As measured, unstrained LaGa2 (C32, P6/mmm) has a = 4.33, c = 4.4 Å.
Task: estimate the DFT (PBEsol) result for LaGa<sub>2</sub> in P6/mmm ((0001)-plane biaxial strain: +1.5%).
Answer: lattice constant a 4.360 Å, cell parameter along the c axis 4.316 Å, density 6.505 g/cm³, mean distance to the closest neighbouring atom 2.783 Å, shortest La–neighbor distance in the first coordination shell 3.316 Å and largest La–ligand distance in the first coordination shell 3.316 Å

Task: estimate the HSEsol result for MoVSeTe<sub>3</sub> in P3m1.
Answer: maximum local spin moment 1.369 μB

Task: estimate the PET-MAD-S 1.6 (machine-learned potential) result for zinc(II) sulfate (ZnSO<sub>4</sub>) in Pnma (biaxially strained by -3% in the (100) plane, cell otherwise fixed).
Answer: strain energy per atom 10.33 meV per atom and direction-averaged in-plane stress σ<sub>ip</sub> (positive for tension) -5.138 GPa

Q: What does PET-MAD-S 1.6 (machine-learned potential) give for AlZrN<sub>2</sub> in R-3m?
A: The V/N is 10 A^3/atom.

Task: estimate the DFT (PBEsol) result for an ultrathin sheet of rhenium ditelluride (ReTe<sub>2</sub>).
Answer: near-Fermi-level density of states (DOS, window half-width ≈ 0.2 eV) 0.694 states/eV per atom

Experimentally, ScN (Fm-3m) has a static permittivity of 29.5 (film, spectroscopic ellipsometry).
Q: What does r2SCAN meta-GGA give for scandium(III) nitride (ScN) in P6<sub>3</sub>mc (fixed GaN cell)?
A: The static relative permittivity is 10.

Q: What does RPBE give for Mn2P2O7 in P21/c (+1.6% biaxial strain in the (001) plane) (remark: not the ground state)?
A: The hole effective mass (harmonic mean over directions) is 1.576 m_e and the maximum local spin moment is 4.581 μB.

Q: What does PBE+D3(BJ) give for Sn<sub>3</sub>PtTe<sub>8</sub> in C2/m?
A: The V/N is 28 A^3/atom.

Q: What does DFT (PBEsol) give for ordered Hf<sub>0.5</sub>Zr<sub>0.5</sub>O<sub>2</sub> in P2<sub>1</sub> ((001)-plane biaxial strain: +2.4%)?
A: The largest Hf–ligand distance in the first coordination shell is 2.257 Å and the strain along the (001) plane normal is -1.624 %.

Q: What does PET-OMat-S+D3(BJ) (machine-learned potential) give for CdZnNCl in P3m1?
A: The V/N is 20 A^3/atom.

Task: estimate the DFT (PBE) result for Cu2CoAl in P3m1 (remark: doubtful).
Answer: magnetic moment 0.3 μB/atom

Task: estimate the PET-MAD-S 1.6 (machine-learned potential) result for Ba<sub>2</sub>CaWSe<sub>6</sub> in I4/m.
Answer: V/N 29 A^3/atom